Simulation summary

InN₂Sc [P3m1, No. 156] (-2% biaxial strain in the (0001) plane) was studied in revPBE+D3(BJ)-ATM, where its cell volume per atom equals 14.6 Å³ per atom. GePt₂Si [Pmma, No. 51] was studied in PBE (remark: doubtful), where its density of states within about 0.2 eV of the Fermi energy equals 0.176 states/eV per atom. Co₃W [Pm3̄m, No. 221] was studied in PBEsol, where its cell volume per atom equals 11.2 Å³ per atom. Experiment gives Co3W (P63/mmc) a volume of 11.69 Å³/atom (diffraction). Within r2SCAN+rVV10, GaTaS2Se2 [Pm] (remark: doubtful: it includes the strain energy of another functional's geometry) is found to have a formation energy per atom of -0.81 eV per atom. Within r2SCAN, NbNi₄Sn [F4̄3m, No. 216] (on the lattice of ZrNi4Sn) is found to have a net magnetization of 0.19 μ_B/atom. Mg₅S₃Te₂ [R3m, No. 160] was studied in r2SCAN (remark: without LO-TO splitting), where its top zone-centre optical mode equals 396 cm-1. CInZr₂ MAX phase was studied in r2SCAN, where its density of states within about 0.2 eV of the Fermi energy equals 0.259 states/eV per atom. Within PBE, Zr3GeO8 [I-42m] is found to have a formation energy per atom of -3.00 eV per atom. Within HSE06@PBE, a freestanding sheet of GaSe is found to have an ionisation energy of 6.32 eV. Br₆CsGe₂K [Pm, No. 6] (-2% uniaxial strain along [100]) was studied in rev-vdW-DF2, where its average electron effective mass equals 0.56 m₀. Within SevenNet-0+D3(BJ) (machine-learned potential), CdHgSe₂Te₂Zn₂ [Cmm2, No. 35] is found to have a lowest q = 0 optical phonon frequency ν_opt (minus sign if imaginary) of 28.77 cm-1. Within PBE, CdZnSSe [P3m1] (-3% biaxial strain in the (0001) plane) is found to have a directionally averaged hole effective mass (harmonic mean) of 0.303 m₀.